First-principles data

Calculations on orthorhombic Ba3 Ca1 Cu6 La2 O14 [#35] with DFT-HSE06 yield a magnitude of the largest Cu magnetic moment within atomic spheres of 0.65 μB. With r²SCAN+rVV10, we obtain for monoclinic Bi1 In3 Se6 [#11] a C44 of 16.6 GPa, a C55 of 16.4 GPa, a C66 of 10.0 GPa, a C15 of -1.3 GPa, a C25 of -3.1 GPa and a C35 of -3.5 GPa. Calculations on orthorhombic Bi2 La1 O8 Ru1 [#65] with DFT-r2SCAN yield a ħω_p of 2.42 eV, a Fermi velocity v_F (rms) of 3.54 ×10⁵ m/s, a product of electrical resistivity ρ and carrier mean free path λ of 32.5 ×10⁻¹⁶ Ω m², a ħω_p,min of 1.89 eV, a largest principal plasma frequency of 3.21 eV and a resistivity–mean free path product along the best axis of 21.3 ×10⁻¹⁶ Ω m². Calculations on tetragonal Ga1 Ni6 Te2 [#107] with DFT-r2SCAN yield a C_abs/V of a small sphere in water (400–700 nm) of 24 μm²/μm³ and a C_abs/V of a small sphere in water (700–1350 nm) of 4.2 μm²/μm³. Calculations on monoclinic K3 Li1 Pu2 S6 [#12] with r²SCAN+rVV10 shifted to the HSE06 gap yield a calculated absorption threshold measured from the band-gap energy of 0.19 eV, a direct optical absorption onset E_onset at 10 μm⁻¹ of 2.13 eV, an α_dir(589 nm) of 8.0 per μm and a maximum theoretical PV efficiency for a 0.5-micrometer-thick absorber (direct absorption only) of 23.2 %. With DFT-r2SCAN, we obtain for AuAlCr4S8 [F-43m] a band gap pressure coefficient of -26.8 meV/GPa, a calculated volumetric deformation potential of the energy gap of 2.61 eV, a calculated volume deformation potential of the minimum direct band gap of 2.28 eV, a volume dependence of the magnetic moment, ∂ln m/∂ln V of 0.43 and a bulk modulus of elasticity of 97.4 GPa. Calculations on orthorhombic C2 Sb1 Zr4 [#63] with DFT-r2SCAN yield a C_abs/V of a small sphere in water (400–700 nm) of 14 μm²/μm³ and a C_abs/V of a small sphere in water (700–1350 nm) of 5.7 μm²/μm³. With DFT-r2SCAN, we obtain for trigonal Ba3 Bi2 O9 W1 [#165] an average QTAIM atomic volume of Ba of 23.8 Å3, an average QTAIM atomic volume of Bi of 17.4 Å3, an average QTAIM atomic volume of W of 8.6 Å3 and an average QTAIM atomic volume of O of 14.5 Å3. Calculations on tetragonal Am2 Ba1 Mn2 O7 [#139] with DFT-HSE06 yield a magnitude of the largest Am magnetic moment within atomic spheres of 5.38 μB and a magnitude of the largest Mn magnetic moment within atomic spheres of 3.47 μB. Calculations on monoclinic F4 Mg1 Mn1 [#15] with r²SCAN+U yield an average on-site plus induced spin moment μ_s per Mn of 5 μB. With DFT-r2SCAN, we obtain for orthorhombic O5 Rh1 Sr2 Zn1 [#36] a 3d orbital population per Zn atom (occupied states) of 9.9, a band center ε_3d − E_VBM of occupied Zn states of -5.41 eV, a 4d orbital population per Rh atom (occupied states) of 7.1, a band center ε_4d − E_VBM of occupied Rh states of -3.27 eV, a 2p orbital population per O atom (occupied states) of 5.1 and a band center ε_2p − E_VBM of occupied O states of -2.94 eV. With DFT-r2SCAN, we obtain for hexagonal Ca2 Ga6 Pt9 [#191] an ε_1 at 633 nm of -8.1 and a dielectric loss factor ε″ at 633 nm wavelength of 17. Calculations on hexagonal Au1 Dy1 Sn1 [#186] with DFT-r2SCAN yield an optical reflectivity R at 450 nm of 56 %, an optical reflectivity R at 550 nm of 56 %, an optical reflectivity R at 633 nm of 56 % and an optical reflectivity R at 650 nm of 55 %. Calculations on monoclinic Cu1 O8 Rh1 S2 [#12] with DFT-r2SCAN yield a 3d orbital population per Cu atom (occupied states) of 9.6, an occupied Cu 3d band centre relative to E_F of -1.36 eV, a 4d orbital population per Rh atom (occupied states) of 7.3, an occupied Rh 4d band centre relative to E_F of -2.92 eV, a 3p orbital population per S atom (occupied states) of 1.2 and an occupied S 3p band centre relative to E_F of -9.10 eV. With DFT-r2SCAN, we obtain for orthorhombic Mg5 Rh1 Y1 [#63] an optical reflectivity R at 450 nm of 64 %, an optical reflectivity R at 550 nm of 64 %, an optical reflectivity R at 633 nm of 68 % and an optical reflectivity R at 650 nm of 68 %. Calculations on cubic Cd1 Eu3 O1 [#221] with r²SCAN+rVV10 yield an ε″ (interband, 0.5 eV) of 34, an ε″ (interband, 0.75 eV) of 37, an ε″ (interband, 1 eV) of 17, an ε″ (interband, 1.25 eV) of 13, an ε″ (interband, 1.5 eV) of 8.1 and an ε″ (interband, 2 eV) of 10. With r²SCAN+rVV10, we obtain for RbK2VSe4 [I-42m] a 4p orbital population per Se atom (occupied states) of 4.8 and a band center ε_4p − E_VBM of occupied Se states of -1.51 eV. With DFT-r2SCAN, we obtain for eta-Ti3NiAl2N an ε_1 at 633 nm of -0.84 and a dielectric loss factor ε″ at 633 nm wavelength of 17. Calculations on cubic Ag3 Te1 [#221] with DFT-r2SCAN yield an ε_1 at 633 nm of 16 and a dielectric loss factor ε″ at 633 nm wavelength of 17. Calculations on rhombohedral Ac1 Al1 H6 [#166] with DFT-r2SCAN yield an electric field gradient (EFG) V_zz at actinium nuclei of 0.77 ×10²¹ V/m², an EFG asymmetry (Ac) of 0.00, an electric field gradient (EFG) V_zz at aluminum nuclei of -1.69 ×10²¹ V/m², an EFG asymmetry (Al) of 0.00, a modulus of the aluminum nuclear quadrupole coupling e²Qq/h of 6.00 MHz and a highest nuclear quadrupole resonance frequency of aluminum of 1.80 MHz. With DFT-r2SCAN, we obtain for monoclinic Ce1 Cs2 Na2 O4 [#12] a splitting of the top two valence bands of 0.05 eV. With DFT-r2SCAN, we obtain for tetragonal In3 Rh4 Ti1 [#139] (remark: metallic, and in good metals electrons carry most of the heat) a Pugh's ratio B/G of 2.51, a longitudinal speed of sound of 5.15 km/s, a S-wave velocity V_S of 2.63 km/s, an average sound speed v_avg of 2.94 km/s, a T_D of 348 K and a minimum lattice thermal conductivity of 0.91 W/m·K. With DFT-r2SCAN, we obtain for trigonal K1 Na1 P2 Zn2 [#164] an electron effective mass for density of states calculations of 0.46 m_0, a conduction band effective density of states N_c at room temperature of 7.7e+18 cm^-3, an energy distance from the lowest conduction band to the next of 0.64 eV, a hole eff. mass of 0.45 m_0, a hole DOS mass m_dh of 1.2 m_0 and a N_V (300 K) of 3.4e+19 cm^-3. Calculations on monoclinic C2H7N4O5PZn [#14] with r²SCAN+rVV10 yield a 3d orbital population per Zn atom (occupied states) of 9.9, a band center ε_3d − E_VBM of occupied Zn states of -4.03 eV, a 2p orbital population per C atom (occupied states) of 1.8, a band center ε_2p − E_VBM of occupied C states of -6.34 eV, a 3p orbital population per P atom (occupied states) of 1.1 and a band center ε_3p − E_VBM of occupied P states of -4.86 eV. With DFT-r2SCAN, we obtain for CrSb2 [Pnnm] an E_form of -0.08 eV per atom. Calculations on Ba3CoSn2O9 [P-3m1] with r²SCAN+U yield a maximum spin moment within an atomic sphere of 3.21 μB. With DFT-r2SCAN, we obtain for orthorhombic CoTe2 [#58] (remark: metallic, and in good metals electrons carry most of the heat) a Pugh's ratio B/G of 1.67, a longitudinal speed of sound of 4.17 km/s, a S-wave velocity V_S of 2.41 km/s, an average sound speed v_avg of 2.67 km/s, a T_D of 282 K and a minimum lattice thermal conductivity of 0.63 W/m·K. In the lab, it shows a Debye temperature of 273 K (from heat capacity below 7 K, on a single crystal). With DFT-r2SCAN, we obtain for Sr2Au3Ga4Bi [P-4m2] a ħω_p of 4.13 eV, a Fermi velocity v_F (rms) of 6.73 ×10⁵ m/s, a product of electrical resistivity ρ and carrier mean free path λ of 20.3 ×10⁻¹⁶ Ω m², a ħω_p,min of 2.62 eV, a largest principal plasma frequency of 4.70 eV and a resistivity–mean free path product along the best axis of 15.9 ×10⁻¹⁶ Ω m². Calculations on monoclinic Cu2 K3 P2 Rb1 [#6] with r²SCAN+rVV10 yield a splitting of the top two valence bands of 0.24 eV. Calculations on orthorhombic As1 Cr1 Ge1 O1 [#26] with DFT-r2SCAN yield an E_form of -0.57 eV per atom. With DFT-r2SCAN, we obtain for orthorhombic Nb1 Ni1 V1 [#74] an average on-site plus induced spin moment μ_s per V of 0.81 μB. With DFT-r2SCAN, we obtain for monoclinic B3 Ca8 N8 [#12] a nearest-neighbour bond length d(B–N) of 1.36 angstrom and a nearest-neighbour bond length d(Ca–N) of 2.31 angstrom.